GaAs grown in a hydrogen ambient (10^−2 bar, 625 °C, anion share 1) with Zn at a doping level of 10^19.35 cm⁻³ and given a post-growth anneal at 450 °C | VASP (PBEsol) | log10 of the free hole concentration p in cm⁻³ 19.35 | acceptor transition level relative to the VBM 0.0212 eV | log₁₀(compensating charge density/cm⁻³) 15.71 | thermodynamic supersaturation -0.475 eV
ZnPo (space group F-43m) | HSE06+D3 | magnetic moment per atom 0.00 Bohr magnetons per atom
Na3Al3(PO4)4 (space group P-1), pH: 7 | a Pourbaix diagram (r²SCAN, with tabulated energies of ions and oxides) | Gibbs free energy relative to the stable Pourbaix phases at 1.23 V and pH 7 0.13 eV per atom | proportion of atoms other than O and H forming aqueous or gaseous species at 1.23 V and pH 7 55 % | PBR based on oxygen-containing solid products (pH 7, 1.23 V) 0.7
Li-doped CuBr (10^15 cm⁻³) grown at 200 °C with an anion share of 0.8 | VASP (PBEsol with hybrid band edges) | log10 of the free hole concentration p in cm⁻³ 15.31 | log₁₀(compensating charge density/cm⁻³) 19.27 | thermodynamic supersaturation -0.654 eV
LiZn2AlTe4 (space group Pnma) | DFT-HSE06 | calculated smallest direct gap 2.40 eV
L12 ScAl3 (space group Pm-3m), interstitial H | DFT-r2SCAN | binding energy Eb of one inserted H atom -0.73 eV | ΔV on adding one H atom 4.1 Å3 | M_tot(host cell + one H atom) − M_tot(host cell) 0.00 μB
WS2 incorporating 10% WSe2 and 10^20.56 niobium atoms per cm³, grown at 1100 °C with anion share 0.77 under a hydrogen pressure of 10^−4 bar and subsequently heat-treated at 550 °C | Our DFT code (r²SCAN) (remark: hydrogen from H2 or its compound with the anion, whichever gives it the lower chemical potential; in holes, at the solubility limit) | log10 of the doping limit in cm⁻³ 20.88
TaBO4 (tantalum borate) (space group I41/amd) | an optimally tuned hybrid with spin-orbit coupling | calculated VBM–CBM gap 5.93 eV
PaON (space group Pnma) | DFT-r2SCAN | enthalpy of formation -2.79 eV per atom
HgF2 (mercuric fluoride) (space group P-3m1) | rev-vdW-DF2 | mass per unit volume 8.61 g cm⁻³ | ΔE vs. competing phases 73 meV/atom
PbSnS2 (space group Pmc21) | DFT-HSE06 | calculated VBM–CBM gap 1.18 eV [measured: PbSnS2 (Pnma): optical gap = 1.05 eV]
TlS (thallium monosulfide) (space group Fm-3m), (100) face | DFT-PBE | WF 4.82 eV